DFT results

Q: What does AM05 give for BaRuSbO6 [P312]?
A: The net magnetic moment μ is 0.3 Bohr magnetons per atom.

Task: estimate the r2SCAN+rVV10 result for Fe2O [P-3m1].
Answer: net magnetic moment μ 2.3 Bohr magnetons per atom

Task: estimate the r2SCAN result for Fe7Pt3PdNi3 [P4mm].
Answer: net magnetic moment μ 1.8 Bohr magnetons per atom

Q: What does vdW-DF2 give for ScNb4Fe5 [P4/mmm] (+2.4% strain along [100], no Poisson relaxation)?
A: The net magnetic moment μ is 0.3 Bohr magnetons per atom.

Task: estimate the HSE12 result for Cs3RbIr2Cl2Br10 [Pmm2] (under an applied pressure of 2 GPa) (remark: doubtful: the run may have ended in a false, metastable or unconverged electronic or spin state).
Answer: net magnetic moment μ 0.0 Bohr magnetons per atom

Task: estimate the HSE12s result for nickel perrhenate (NiRe2O8) [P-3] (parallel spins).
Answer: net magnetic moment μ 0.2 Bohr magnetons per atom

Q: What does PBEsol give for HfFe5B2 [Immm]?
A: The net magnetic moment μ is 1.1 Bohr magnetons per atom.

Task: estimate the PBEsol result for Mn5In [Cmmm] (-2% uniaxial strain along [010]).
Answer: net magnetic moment μ 0.5 Bohr magnetons per atom

Task: estimate the r2SCAN result for rutile MoO2 [P42/mnm] (+0.75% biaxial strain in the (110) plane).
Answer: net magnetic moment μ 0.7 Bohr magnetons per atom

Task: estimate the AM05 result for Ba2NbMoO6 [Fm-3m] (remark: not the ground state).
Answer: net magnetic moment μ 0.0 Bohr magnetons per atom

Task: estimate the HSE06 result for BaCr3O4 [Cmmm] (in the BaMn3O4 lattice).
Answer: net magnetic moment μ 1.5 Bohr magnetons per atom

Task: estimate the rev-vdW-DF2 result for Hf3VSe7Te [P3m1].
Answer: net magnetic moment μ 0.1 Bohr magnetons per atom

Q: What does r2SCAN give for CsRuO3 [P21/c] (remark: not the ground state; doubtful)?
A: The net magnetic moment μ is 0.2 Bohr magnetons per atom.

Q: What does PBEsol give for Y3CoZn2 [P4/mmm] (under an applied pressure of 2 GPa)?
A: The net magnetic moment μ is 0.1 Bohr magnetons per atom.

Q: What does LDA give for GdOCl [P4/nmm]?
A: The net magnetic moment μ is 2.3 Bohr magnetons per atom.

Task: estimate the PBEsol result for Fe3Pt2Pd5 [P4/mmm] (in the Fe3Pt2Ni5 lattice).
Answer: net magnetic moment μ 0.9 Bohr magnetons per atom

Q: What does r2SCAN+D3(BJ) give for C12H12Br2Cl2CuN2 [P-1] ((001) plane strained biaxially by +3%, remaining dimensions unchanged)?
A: The net magnetic moment μ is 0.0 Bohr magnetons per atom.

Q: What does M06-SX give for Cs2NaFeBr6 [Fm-3m] (remark: not the ground state)?
A: The net magnetic moment μ is 0.5 Bohr magnetons per atom.

Q: What does TM give for Fe3GeO4 [I-42m] (in the Cu3GeO4 lattice)?
A: The net magnetic moment μ is 1.3 Bohr magnetons per atom.

Task: estimate the r2SCAN result for Cu2MnGeS4 [I-42m] ((001) plane strained biaxially by +2%, remaining dimensions unchanged).
Answer: net magnetic moment μ 0.6 Bohr magnetons per atom

Q: What does TM give for Na2MnF6 [P-31m] (magnetic moments reversed on every other (10-10) plane)?
A: The net magnetic moment μ is 0.0 Bohr magnetons per atom.

Q: What does PBEsol give for Mn2Cu9Sb [P4/mmm] (in the Mn2Ni9Sb lattice)?
A: The net magnetic moment μ is 0.7 Bohr magnetons per atom.

Q: What does HSE06 give for CrB-type manganese monoboride ((010) plane strained biaxially by +1.6%, remaining dimensions unchanged)?
A: The net magnetic moment μ is 1.3 Bohr magnetons per atom.
When unstrained MnB (Cmcm) is measured, the saturation moment per atom is 0.77 μB (10 K, vibrating-sample magnetometry).

Task: estimate the r2SCAN result for V3Te4 [C2/m] (strained +3% in shear between [100] and [010]).
Answer: net magnetic moment μ 1.0 Bohr magnetons per atom